At the PBE0 level, rhombohedral NaNbO$_3$ (R3m, No. 160) (+2.4% biaxial strain in the (0001) plane, other dimensions held) shows a calculated smallest direct gap of 5.756 eV. When unstrained NaNbO3 (Pbcm) is measured, the smallest direct gap is 4.45 eV (295 K, spectroscopic ellipsometry). According to r2SCAN+D3(BJ), hexagonal ordered In$_{0.5}$Ga$_{0.5}$S (P-6m2, No. 187) has a calculated smallest direct gap of 1.571 eV. At the GW (G₀W₀@PBE) level, rhombohedral CsF$_6$Nb (R-3, No. 148) (-1.5% uniaxial strain along [0001]) shows a calculated smallest direct gap of 9.684 eV. According to r2SCAN+rVV10, HfTiS4 (P-3m1) (+1.2% uniaxial strain along [0001]) has a calculated smallest direct gap of 0.782 eV. According to r²SCAN, cubic Cu$_2$Se (Pn-3m, No. 224) has a calculated smallest direct gap of 1.917 eV. Measurements on Cu2Se (fluorite, Fm-3m) find a band gap of 1.2 eV (300 K, direct, uncertain). At the HSE06+D3(BJ)-ATM level, orthorhombic F$_3$La (Pnma, No. 62) (+0.5% uniaxial strain along [100]) shows a calculated smallest direct gap of 9.631 eV. When unstrained F3La (P-3c1) is measured, the band gap is 10.0 eV (approximate value). According to HSE06@PBE, trigonal AlBN$_2$ (P-3m1, No. 164) (at 6 GPa) has a calculated smallest direct gap of 2.776 eV. According to r²SCAN, cubic AlF$_3$ (-1% biaxial strain in the (001) plane) has a calculated smallest direct gap of 9.635 eV. Experiment gives unstrained AlF3 (R-3c) a band gap of 11.0 eV (approximate value). According to GGA-PBEsol, CdZn2HgSe2Te2 (Cmm2) (+2.25% shear strain between [010] and [100]) (remark: doubtful: the gap is so narrow that the bands may be crossed or inverted) has a calculated smallest direct gap of 0.102 eV. According to HSE06@PBE, monoclinic ordered Cd$_{0.5}$Zn$_{0.5}$S (Pm, No. 6) (+1.5% biaxial strain in the (001) plane) has a calculated smallest direct gap of 2.392 eV. At the HSE06@PBE level, Mo2S3Se (P21/m) (-2.4% biaxial strain in the (001) plane) shows a calculated smallest direct gap of 1.706 eV. At the GGA-PBE level, cubic MgSe$_8$Y$_4$Zn (F-43m, No. 216) (at 0.5 GPa) shows a calculated smallest direct gap of 0.683 eV. At the HSE06@PBE level, inverse spinel Ga$_2$MgO$_4$ (Imma, No. 74) (-2.4% uniaxial strain along [010], other dimensions held) shows a calculated smallest direct gap of 4.693 eV. According to GLLB-SC, trigonal ordered Sn$_{0.125}$Si$_{0.875}$C (P3m1, No. 156) (-0.8% biaxial strain in the (0001) plane) has a calculated smallest direct gap of 3.001 eV. At the GGA-PBE level, 2H-SZn (-2% uniaxial strain along [11-20]) shows a calculated smallest direct gap of 2.225 eV. When unstrained SZn (2H, P63mc) is measured, the band gap is 3.91 eV (2 K, gap at Gamma). According to GLLB-SC, tetragonal ClH (I4mm, No. 107) (at 3 GPa) has a calculated smallest direct gap of 8.637 eV. At the GGA-PBE level, cubic BaO$_3$Zr (at 6 GPa) shows a calculated smallest direct gap of 3.419 eV. Experimentally, BaO3Zr (cubic perovskite, Pm-3m) at ambient pressure has a smallest direct gap of 4.89 eV (UV-visible transmittance). At the HSE06@PBE level, Ba2ZrPbO6 (P4/mmm) shows a calculated smallest direct gap of 1.843 eV. At the HSE06@PBE level, trigonal ordered Mg$_{0.25}$Cd$_{0.75}$Te (P3m1, No. 156) (+3% uniaxial strain along [11-20], other dimensions held) shows a calculated smallest direct gap of 1.483 eV. According to GGA-PBEsol, tetragonal CaO$_6$SrTi$_2$ (P4/mmm, No. 123) (on the lattice of CaSrZr2O6) has a calculated smallest direct gap of 1.687 eV. At the PBE0@PBE level, rhombohedral Al$_5$BN$_6$ (R3, No. 146) shows a calculated smallest direct gap of 6.439 eV. According to LDA, tetragonal ordered Sn$_{0.5}$Ge$_{0.5}$C$_3$ (P-42m, No. 111) has a calculated smallest direct gap of 0.882 eV. According to r²SCAN, trigonal AlAsGa$_2$P$_2$ (P3m1, No. 156) (-3.6% biaxial strain in the (0001) plane) has a calculated smallest direct gap of 1.933 eV. At the mBJ level, rhombohedral Ga$_2$InO$_6$Sc (R3, No. 146) (+1.5% biaxial strain in the (0001) plane) shows a calculated smallest direct gap of 4.769 eV. According to HSE06@PBE, tetragonal Al$_2$BiLaO$_6$ (I-42m, No. 121) (+1.5% biaxial strain in the (001) plane) has a calculated smallest direct gap of 3.979 eV. According to GGA-PBE, trigonal AlGa$_2$InO$_6$ (P-3m1, No. 164) has a calculated smallest direct gap of 2.283 eV. At the rev-vdW-DF2 level, trigonal ordered WSe$_{0.5}$Te$_{1.5}$ (P3m1, No. 156) shows a calculated smallest direct gap of 0.833 eV. According to GGA-PBE, a 2D sheet of ordered W$_{0.5}$Mo$_{0.5}$S$_2$ (+1.5% uniaxial strain in its plane, at right angles to a shortest lattice vector, other dimensions held) has a calculated smallest direct gap of 1.732 eV. According to HSE, a sheet of CaCdCl4 (-3% uniaxial strain in its plane, at right angles to a shortest lattice vector) has a calculated smallest direct gap of 5.598 eV. According to HSE, tetragonal HfO$_4$Si (I4$_1$md, No. 109) (on the lattice of HfTiO4) has a calculated smallest direct gap of 4.440 eV. According to HSE06@PBE, P-AuBr (-2% uniaxial strain along [100]) has a calculated smallest direct gap of 2.383 eV. According to PBEsol+D3, trigonal Al$_2$SSe$_3$Tl$_2$ (P3m1, No. 156) (-2.4% uniaxial strain along [1-100], other dimensions held) has a calculated smallest direct gap of 0.638 eV.